{"formula": "half-Heusler IrNbGe", "xc": "optB88-vdW", "ν_VRH": 0.328, "longitudinal sound speed in the polycrystalline material [km/s]": 5.121, "v_t (polycrystal) [km/s]": 2.593, "Debye characteristic temperature from elastic data [K]": 327.9}
{"formula": "HfPtZn2", "sg": "Fm-3m", "xc": "PBEsol", "ν_VRH": 0.378}
{"formula": "W3Ta", "sg": "No. 10", "xc": "PBEsol", "ν_VRH": 0.303, "longitudinal sound speed in the polycrystalline material [km/s]": 5.000, "v_t (polycrystal) [km/s]": 2.656, "Debye characteristic temperature from elastic data [K]": 350.2}
{"formula": "CaMn2NAs", "sg": "Cmcm", "xc": "r2SCAN", "remark": "not the ground state; doubtful: it relaxed to a cell whose proportions differ from the given one's by over 8%", "ν_VRH": 0.205, "longitudinal sound speed in the polycrystalline material [km/s]": 5.522, "v_t (polycrystal) [km/s]": 3.363, "Debye characteristic temperature from elastic data [K]": 445.5}
{"formula": "Nb2TiMo", "sg": "Cmm2", "xc": "PBEsol", "ν_VRH": 0.390, "longitudinal sound speed in the polycrystalline material [km/s]": 5.326, "v_t (polycrystal) [km/s]": 2.264, "Debye characteristic temperature from elastic data [K]": 298.9, "measured": "Nb2TiMo (alloy, Im-3m): Debye temperature = 322 K (calorimetric, T^3 term of low-temperature heat capacity)"}
{"formula": "CaH2", "sg": "No. 225", "xc": "r2SCAN", "ν_VRH": 0.201, "longitudinal sound speed in the polycrystalline material [km/s]": 7.217, "v_t (polycrystal) [km/s]": 4.415, "Debye characteristic temperature from elastic data [K]": 612.9}
{"formula": "AuIrV6", "sg": "No. 200", "xc": "PBEsol", "ν_VRH": 0.301, "longitudinal sound speed in the polycrystalline material [km/s]": 5.952, "v_t (polycrystal) [km/s]": 3.176, "Debye characteristic temperature from elastic data [K]": 443.2}
{"formula": "AlW3", "sg": "No. 223", "xc": "r2SCAN", "ν_VRH": 0.259, "longitudinal sound speed in the polycrystalline material [km/s]": 5.523, "v_t (polycrystal) [km/s]": 3.148, "Debye characteristic temperature from elastic data [K]": 418.6}
{"formula": "InIrHfMg", "sg": "No. 216", "xc": "LDA", "ν_VRH": 0.348}
{"formula": "AlNi", "sg": "No. 198", "xc": "PBEsol", "ν_VRH": 0.280, "longitudinal sound speed in the polycrystalline material [km/s]": 6.881, "v_t (polycrystal) [km/s]": 3.805, "Debye characteristic temperature from elastic data [K]": 551.5, "measured": "AlNi (Pm-3m): Poisson's ratio = 0.31 (single crystal, aggregate average of measured single-crystal constants)"}
{"formula": "AlCuIrNb", "sg": "No. 216", "xc": "HSE06", "ν_VRH": 0.389}
{"formula": "Mg3PCl3", "sg": "No. 221", "xc": "PBEsol", "ν_VRH": 0.228, "longitudinal sound speed in the polycrystalline material [km/s]": 6.516, "v_t (polycrystal) [km/s]": 3.869, "Debye characteristic temperature from elastic data [K]": 470.0}
{"formula": "VAlBa2O6", "sg": "No. 225", "xc": "N12", "ν_VRH": 0.232, "longitudinal sound speed in the polycrystalline material [km/s]": 7.087, "v_t (polycrystal) [km/s]": 4.188, "Debye characteristic temperature from elastic data [K]": 609.7}
{"formula": "PtRu2Sc3", "sg": "No. 123", "xc": "PBEsol", "ν_VRH": 0.316, "longitudinal sound speed in the polycrystalline material [km/s]": 5.218, "v_t (polycrystal) [km/s]": 2.709, "Debye characteristic temperature from elastic data [K]": 356.3}
{"formula": "Nb3HfCN3", "sg": "No. 221", "xc": "HSE06", "ν_VRH": 0.274, "longitudinal sound speed in the polycrystalline material [km/s]": 7.541, "v_t (polycrystal) [km/s]": 4.205, "Debye characteristic temperature from elastic data [K]": 628.6}
{"formula": "GaCuLa", "sg": "No. 44", "xc": "PBEsol", "ν_VRH": 0.322, "longitudinal sound speed in the polycrystalline material [km/s]": 3.771, "v_t (polycrystal) [km/s]": 1.932, "Debye characteristic temperature from elastic data [K]": 235.7}
{"formula": "Hf4P", "sg": "No. 221", "xc": "PBEsol", "ν_VRH": 0.291, "longitudinal sound speed in the polycrystalline material [km/s]": 4.263, "v_t (polycrystal) [km/s]": 2.314, "Debye characteristic temperature from elastic data [K]": 274.3}
{"formula": "half-Heusler AlLiGe", "xc": "LDA", "ν_VRH": 0.169, "longitudinal sound speed in the polycrystalline material [km/s]": 6.312, "v_t (polycrystal) [km/s]": 3.983, "Debye characteristic temperature from elastic data [K]": 505.3}
{"formula": "Lu3CdN", "sg": "No. 221", "xc": "r2SCAN", "ν_VRH": 0.188, "longitudinal sound speed in the polycrystalline material [km/s]": 4.390, "v_t (polycrystal) [km/s]": 2.720, "Debye characteristic temperature from elastic data [K]": 327.1}
{"formula": "CoTiS2", "sg": "No. 162", "xc": "PBEsol", "remark": "doubtful", "ν_VRH": 0.330, "longitudinal sound speed in the polycrystalline material [km/s]": 5.559, "v_t (polycrystal) [km/s]": 2.799, "Debye characteristic temperature from elastic data [K]": 390.8}
{"formula": "RuV3", "sg": "No. 223", "xc": "r2SCAN", "ν_VRH": 0.332, "longitudinal sound speed in the polycrystalline material [km/s]": 6.772, "v_t (polycrystal) [km/s]": 3.395, "Debye characteristic temperature from elastic data [K]": 477.4}
{"formula": "Al4NbMg", "sg": "No. 216", "xc": "r2SCAN", "ν_VRH": 0.218, "longitudinal sound speed in the polycrystalline material [km/s]": 7.526, "v_t (polycrystal) [km/s]": 4.520, "Debye characteristic temperature from elastic data [K]": 583.5}
{"formula": "Pt2Co5Mn", "sg": "No. 139", "xc": "PBEsol", "ν_VRH": 0.277, "longitudinal sound speed in the polycrystalline material [km/s]": 5.308, "v_t (polycrystal) [km/s]": 2.949, "Debye characteristic temperature from elastic data [K]": 428.5}
{"formula": "NbSnBa2O6", "sg": "No. 225", "xc": "PBEsol", "ν_VRH": 0.298, "longitudinal sound speed in the polycrystalline material [km/s]": 5.844, "v_t (polycrystal) [km/s]": 3.134, "Debye characteristic temperature from elastic data [K]": 424.9}
{"formula": "zincblende Si0.5Ge0.5", "sg": "No. 216", "case": "P = 6 GPa", "xc": "r2SCAN", "ν_VRH": 0.244, "longitudinal sound speed in the polycrystalline material [km/s]": 6.921, "v_t (polycrystal) [km/s]": 4.027, "Debye characteristic temperature from elastic data [K]": 489.9}
{"formula": "Lu3MgO", "sg": "No. 221", "xc": "MACE-MPA-0 (machine-learned potential)", "ν_VRH": 0.300, "longitudinal sound speed in the polycrystalline material [km/s]": 3.867, "v_t (polycrystal) [km/s]": 2.068, "Debye characteristic temperature from elastic data [K]": 247.3}
{"formula": "TaWAl2", "sg": "Pm", "xc": "r2SCAN", "ν_VRH": 0.299, "longitudinal sound speed in the polycrystalline material [km/s]": 5.212, "v_t (polycrystal) [km/s]": 2.791, "Debye characteristic temperature from elastic data [K]": 369.5}
{"formula": "AuCa2P", "sg": "No. 225", "xc": "PBEsol", "ν_VRH": 0.257, "longitudinal sound speed in the polycrystalline material [km/s]": 4.298, "v_t (polycrystal) [km/s]": 2.459, "Debye characteristic temperature from elastic data [K]": 290.7}
{"formula": "ZnNiRuZr", "sg": "No. 216", "xc": "HSE06", "ν_VRH": 0.319, "longitudinal sound speed in the polycrystalline material [km/s]": 5.498, "v_t (polycrystal) [km/s]": 2.836, "Debye characteristic temperature from elastic data [K]": 386.5}
{"formula": "NiPtMoW", "sg": "No. 47", "xc": "PBEsol", "ν_VRH": 0.304, "longitudinal sound speed in the polycrystalline material [km/s]": 5.428, "v_t (polycrystal) [km/s]": 2.880, "Debye characteristic temperature from elastic data [K]": 397.8}
{"formula": "HfNb", "sg": "P21/m", "xc": "PBEsol", "ν_VRH": 0.369, "longitudinal sound speed in the polycrystalline material [km/s]": 4.029, "v_t (polycrystal) [km/s]": 1.835, "Debye characteristic temperature from elastic data [K]": 229.2}
{"formula": "ordered Hf0.5Zr0.5Ni", "sg": "No. 38", "xc": "PBEsol", "ν_VRH": 0.387, "longitudinal sound speed in the polycrystalline material [km/s]": 4.561, "v_t (polycrystal) [km/s]": 1.960, "Debye characteristic temperature from elastic data [K]": 262.0}